| crystal | symmetry | system | functional | remark | result | experimental value |
|---|---|---|---|---|---|---|
| AgIn4 | #87 | - | PET-OMAD-S (machine-learned potential) | without LO-TO splitting | highest-frequency Γ mode without LO–TO splitting 120 cm^-1 | - |
| Mn6Ge2P | #189 | neutral point defect Mn_{Ge}, 27-atom simulation cell, with respect to the elemental phases | HSE | doubtful: it includes the strain energy of another functional's geometry | ΔEf 2.11 eV | - |
| LaCdInGaAl4 | #99 | - | WC | - | cell volume per atom 21.8 Å³ per atom | - |
| Al2WO6 | #162 | (11-20) slab, film 4.8 angstroms in thickness | HSE | - | IP 8.64 eV | - |
| CsAg3Se2 | #12 | neutral point defect V_{Se} (site 2 of 2), 36-atom supercell | revM11 | - | calculated largest eigenvalue gap in the neighborhood of the Fermi level 6.134 eV; calculated electronic gap between occupied and empty levels 6.134 eV | - |
| ordered In0.4Ga0.6As0.8Sb0.2 | #8 | neutral point defect Cu_{i}, 30-atom simulation cell, with respect to the elemental phases | optPBE-vdW | - | ΔEf 1.46 eV | - |
| Cd2HgTe3 | P-4m2 | neutral Cd vacancy (site 2 of 3), 24-atom cell | optB88-vdW | doubtful | total magnetic moment per cell 0.293 Bohr magnetons; highest spin moment of any atom 0.057 Bohr magnetons | - |
| Co4ZnSi3 | #146 | neutral point defect V_{Si}, 32-atom simulation cell, with respect to the elemental phases | HSE | doubtful: it includes the strain energy of another functional's geometry | ΔEf 2.30 eV | - |
| ordered HgS0.5Te0.5 | #115 | point defect P_{Te}, 1-in-8 replacement | BLYP | - | calculated electronic gap between occupied and empty levels 0.000 eV | - |
| SnSiTe3 | P-31m | - | rev-vdW-DF2 | - | ΔEf -0.15 eV per atom | - |
| K2PtC6N6 | P-31m | Ga substituting for C, 1 in 18 | DFT-LDA | - | total magnetic moment per cell 1 Bohr magnetons; highest spin moment of any atom 0.588 Bohr magnetons | - |
| scheelite-type ScVO4 | - | - | r²SCAN | doubtful | CBM effective mass 3.55 mₑ | - |
| Li2CdLa3Pd3 | Amm2 | - | PET-OMAD-S (machine-learned potential) | - | polycrystalline shear wave velocity 1.646 km s⁻¹; Debye temperature ΘD from the average sound velocity 196.2 K | - |
| Au7Ag6 | #166 | - | MVS | - | DOS within ~0.4 eV of EF 0.267 states/eV per atom | - |
| SrPtAuSn2 | #129 | - | TASK | doubtful | DOS within ~0.2 eV of EF 0.329 states/eV per atom | - |
| PdPt9Al6 | #6 | pair in the far arrangement | r2SCAN+SOC | doubtful: it includes the strain energy of another functional's geometry | E(pair) − E(isolated defects) -0.022 eV | - |
| ordered Hf0.5Zr0.5TaSe4 | #12 | 2D sheet, 2 ML | r2SCAN+D3(BJ) | - | ⟨dNN⟩ 2.608 angstrom; z_max − z_min of the atomic positions 9.510 angstrom; mean layer spacing 6.230 angstrom | - |
| NbCoTe2 | P3m1 | - | r2SCAN+D3(BJ) | - | cell volume per atom 23.5 Å³ per atom | NbCoTe2 (Cmce): volume = 22.05 Å³/atom (diffraction) |
| YNiGe2 | #63 | (0 0 1) slab, film 4.1 angstroms in thickness | DFT-LDA | - | DOS within ~0.2 eV of EF 0.955 states/eV per atom | - |
| Sr2IrN2 | #139 | neutral point defect V_{N}, 25-atom simulation cell, with respect to the elemental phases | HSE | doubtful: it includes the strain energy of another functional's geometry | ΔEf 2.39 eV | - |
| ordered Cs2AuCuTe0.5SeS0.5 | #1 | - | vdW-DF-cx | - | excess enthalpy over a mechanical mixture of Cm Cs2AuCuTeSe and Cm Cs2AuCuSeS 3.786 meV atom⁻¹ | - |
| Ni2ZnAl2 | #164 | - | HSE | - | DOS within ~0.4 eV of EF 0.325 states/eV per atom | - |
| W2NbGe2Si4 | #42 | - | WC | - | DOS within ~0.4 eV of EF 0.263 states/eV per atom | - |
| ordered W0.5Mo0.5GeSi | #38 | neutral point defect Ge_{Si} (next to 3 Ge, 3 Mo, 2 Si and 2 W), 36-atom simulation cell, with respect to the elemental phases | r²SCAN | - | ΔEf 0.58 eV | - |
| IrInO4 | #14 | neutral point defect Li_{i}, 24-atom supercell | r²SCAN | - | DOS within ~0.4 eV of EF 0.445 states/eV per atom | - |
| Ti3CoZn2 | #123 | - | OFR2 | - | DOS within ~0.2 eV of EF 0.767 states/eV per atom | - |
| Pb4SnSSe4 | #160 | (11-20) slab, film 4.3 angstroms in thickness | TASK | - | EA 2.36 eV | - |
| RhPd4 | #166 | (10-11) slab, film 4.7 angstroms in thickness | HSE | - | E_vac − EF 4.99 eV | - |
| ordered Cd0.25Hg0.375Zn0.375Te | #81 | point defect Ga_{Zn} (site 2 of 2), 1-in-6 replacement | r²SCAN | doubtful | substitution energy E_sub 0.82 eV | - |
| PtPd2Al | #140 | - | BLYP | doubtful: it includes the strain energy of another functional's geometry | ΔEf -0.62 eV per atom | - |
| Ca2NBr | #166 | (11-20) slab, film 5.5 angstroms in thickness | HSE06@PBE | - | EA 2.11 eV | - |
| ordered MoIn0.5Ga0.5O4 | #44 | - | GGA-PBEsol | - | cell volume per atom 11.3 Å³ per atom | - |